Calculated properties

| compound | symmetry | case | method | remark | result | expt. |
|---|---|---|---|---|---|---|
| TaSiC2 | R3m | neutral C monovacancy (VC) (next to 3 Si and 1 Ta), 28-atom supercell, elemental reference states | DFT (PBE) | doubtful: it includes the strain energy of another functional's geometry | formation energy 1.5 eV | - |
| In3GaSe3S | P3m1 | Te substituting for S, 1 in 4 | DFT-LDA | doubtful: it includes the strain energy of another functional's geometry | substitution energy 0.8 eV | - |
| antifluorite Li2O | - | (111) face, 21.4 Å thin film | DFT (PBE) | - | ionization energy 3.9 eV | - |
| GeSe2 | Fdd2 | - | DFT (PBEsol) | - | calculated widest gap near the Fermi level 1.392 eV; calculated gap between filled and empty levels 1.392 eV | GeSe2 (amorphous): optical gap = 2.24 eV (298 K, approximate) |
| Ga3AlSb4 | R3m | Zn substituting for Al, 1 in 4 | DFT (PBEsol) | - | calculated gap between filled and empty levels 0.000 eV | - |
| L11 PtAg | R-3m | - | vdW-DF2 | - | density of states within about 0.4 eV of the Fermi level 0.428 states/eV per atom | - |
| monoclinic Cu2GeS3 | Cc | - | r2SCAN meta-GGA | - | calculated band gap 0.4 eV | band gap = 1.59 eV (exciton photoluminescence) |
| ordered Sn0.5Ge0.5O2 | Cmmm | (100) face, 6.5 Å thin film | WC | - | surface energy 1.0 J/m2 | - |
| GeAsSe | - | Al substituting for Ge (site 2 of 2) in a sheet, 1 in 8 | DFT (PBEsol) | - | lattice constant a 5.063 Å; lattice constant b 10.11 Å; height between the outermost atoms 3.591 Å; mean distance from the doped site to its 4 nearest neighbours 2.444 Å; change in area per atom -0.118 % | - |
| MoSSe | Cm | free-standing 2D crystal, 1-layer-thick film | DFT-LDA | - | ionization energy 5.9 eV | - |
| ordered Ba0.75Sr0.25S | Pm-3m | - | HSE06 hybrid DFT | - | calculated band gap 3.1 eV | - |
| zinc-blende GaSb | F-43m | - | r2SCAN+D4 | - | calculated band gap 0.5 eV | band gap = 0.81 eV (zincblende, 4 K) |